Simulation summary

When orthorhombic WVO5 in No. 31 (ferromagnetic (001) planes stacked antiferromagnetically) is calculated with GGA-PBE (remark: doubtful), the density of states N(E) averaged over approximately E_F ± 0.4 eV is 0.171 states/eV per atom.
When tetragonal Ta2NaLiO6 in No. 123 is calculated with SevenNet-l3i5+D3(BJ) (machine-learned potential), the bulk modulus B_0 is 201 GPa.
We ran GGA-PBEsol on orthorhombic CuCo in No. 25 ((001) in-plane biaxial strain of -0.75%) and found that its volume per atom is 10.8 A^3/atom.
We ran GGA-PBEsol on D022 tantalum trialuminide (at p = 4 GPa) and found that its density of states N(E) averaged over approximately E_F ± 0.2 eV is 0.149 states/eV per atom, its direction-averaged Drude plasma frequency is 2.002 eV, its free-carrier plasma energy in the ab plane is 1.962 eV, its unscreened plasma frequency along c is 2.078 eV, its bulk resistivity × MFP, directional mean is 50.45 10⁻¹⁶ Ω m² and its basal-plane ρλ is 56.48 10⁻¹⁶ Ω m².
When hexagonal MoNbS4 in No. 187 is calculated with r²SCAN+D3(BJ)-ATM (remark: without LO-TO splitting), the highest optical phonon frequency at Γ is 452 cm-1.
When face-centered cubic scandium is calculated with r²SCAN, the density of states N(E) averaged over approximately E_F ± 0.2 eV is 1.917 states/eV per atom, the average Fermi velocity is 2.804 10⁵ m/s, the G_Hill is 18.04 GPa, the isotropic Young's modulus in the Voigt–Reuss–Hill (VRH) scheme is 48.46 GPa, the elastic constant C11 is 62.41 GPa and the elastic constant C12 is 45.97 GPa. Measurements on Sc (hexagonal, P63/mmc) find a shear modulus of 29.1 GPa. Measurements on Sc (α, P63/mmc) find a Young's modulus of 74.4 GPa (300 K).
We ran PBE+U on orthorhombic Al9Ir3Eu2 in No. 63 and found that its net spin moment is 0.00 Bohr magnetons per atom.
When Ru2CoPtSi8 in P4mm is calculated with RPBE (remark: doubtful: it includes the strain energy of another functional's geometry), the heat of formation is -0.31 eV atom⁻¹.
We ran PET-OMat-S (machine-learned potential) on MgAl4 in R-3m and found that its volume per atom is 17.6 A^3/atom.
We ran GGA-PBE on cubic Sn (tin) in No. 221 (Pm-3m starting model) and found that its unit-cell parameter a is 3.089 Å, its calculated density is 6.686 g/cm³, its ⟨d_NN⟩ is 3.089 Å and its min. NN distance for Sn is 3.089 Å. In the lab, Sn (phase not stated) shows a density of 7.3 g/cm³ (293 K, higher of two allotrope values).
When trigonal VWTa4C6 in No. 156 ((0001) in-plane biaxial strain of -3.6%) is calculated with GGA-PBE, the lattice strain perpendicular to the (0001) planes is 2.984 %.
We ran GGA-PBE on monoclinic Al2In2P3As in No. 6 and found that its computed band gap is 1.04 eV.
When tetragonal Ge2CO2 in No. 119 ((001) in-plane biaxial strain of +0.5%) is calculated with SevenNet-l3i5+D3(BJ) (machine-learned potential) (remark: doubtful: it relaxed to a cell whose proportions differ from the given one's by over 8%; without LO-TO splitting), the highest optical phonon frequency at Γ is 687 cm-1.
We ran rev-vdW-DF2 on an isolated sheet of GeSb2S4 (at the lattice parameters of GeSb2Se4) and found that its ⟨d_NN⟩ is 2.690 Å, its z_max − z_min of the atomic positions is 9.702 Å and its mean distance between the S site and its first-shell neighbors is 2.758 Å.
We ran GGA-PBEsol on rhombohedral AgTaO3 (silver tantalate) in No. 167 and found that its calculated density is 9.345 g/cm³, its ⟨d_NN⟩ is 2.066 Å, its unit-cell parameter a is 5.478 Å, its cell length c is 13.82 Å and its average distance from the Ag site to its 6 nearest neighbors is 2.590 Å. Experiment gives AgTaO3 (perovskite type) a density of 9.244 g/cm³ (X-ray cell volume).
We ran r²SCAN on rhombohedral ordered Ge2.5Si0.5N4 in No. 166 ((0001) in-plane biaxial strain of +3%) and found that its electron band mass is 0.20 m₀.
When hexagonal GeTiO4 in No. 187 is calculated with GGA-PBEsol, the calculated density is 2.227 g/cm³, the ⟨d_NN⟩ is 1.761 Å, the unit-cell parameter a is 5.808 Å, the cell length c is 9.418 Å and the average distance from the Ti site to its 4 nearest neighbors is 1.799 Å.
We ran GGA-PBEsol on orthorhombic SnCuNi2 in No. 40 ((001) in-plane biaxial strain of +1.2%) and found that its unit-cell parameter a is 4.290 Å, its cell length b is 9.326 Å, its cell length c is 5.194 Å, its calculated density is 9.577 g/cm³, its ⟨d_NN⟩ is 2.521 Å and its d_min(Cu–first shell) is 2.491 Å.
When trigonal ordered In0.25Ga0.75S in No. 156 is calculated with DFT-LDA, the bulk modulus B_0 is 38 GPa.
When AlBP2 in P-4m2 is calculated with r²SCAN, the lowest zone-centre optic mode frequency (negative when imaginary) is 203.3 cm-1.
When Sn4S5Se3 in Cm (-1.5% biaxial strain in the (001) plane) is calculated with SCAN, the computed minimum direct band gap is 0.727 eV. When unstrained SnS1.25Se0.75 (alloy, P-3m1) is measured, the optical gap is 1.71 eV (300 K, piezoreflectance).
When cubic BiAgPd2 in No. 225 is calculated with GGA-PBEsol, the volume per atom is 17.6 A^3/atom.
When Pb2ZrSnO6 in P4mm is calculated with GGA-PBEsol, the volume per atom is 14.1 A^3/atom.
We ran r²SCAN on tetragonal HfGeO4 (hafnium germanate) in No. 88 and found that its bulk modulus B_0 is 238 GPa. When it is measured, the bulk modulus is 242 GPa.
When tetragonal Ru2TaTi in No. 123 ((001) in-plane biaxial strain of +1%) is calculated with r²SCAN (remark: doubtful: the average over energy may be far from the value at the Fermi level itself, and can even change the other way), the density of states N(E) averaged over approximately E_F ± 0.2 eV is 0.747 states/eV per atom.
We ran r²SCANh on h-boron nitride in No. 194 ((0001) in-plane biaxial strain of -2.4%) and found that its computed band gap is 5.08 eV. When unstrained BN (hexagonal, P63/mmc) is measured, the band gap is 6.4 eV (approximate).
When trigonal MgCd2S3 in No. 156 is calculated with GW (G₀W₀@PBE), the computed band gap is 2.60 eV.
When rhombohedral ordered In0.5Al0.5Sb in No. 160 (at the lattice parameters of GaAlSb2) is calculated with GGA-PBEsol, the ⟨d_NN⟩ is 2.624 Å and the average distance from the In site to its 4 nearest neighbors is 2.710 Å.
We ran GGA-PBE on an isolated sheet of MoSe2 (molybdenum diselenide) and found that its m_h* (harmonic average over directions) is 0.649 m₀.
We ran r²SCAN on orthorhombic ordered Zr0.5Ti0.5O2 in No. 65 ((001) in-plane biaxial strain of +2%) (remark: doubtful) and found that its electron band mass is 0.92 m₀.
When Al3As2Sb in P3m1 (-3% biaxial strain in the (11-20) plane) is calculated with GGA-PBE, the energy difference ΔE with respect to the unstrained lattice is 18.78 meV/atom and the ⟨σ_∥⟩ (tension positive) is -3.953 GPa.
We ran PBEsol0 on rock-salt calcium telluride in No. 225 and found that its computed minimum direct band gap is 3.982 eV.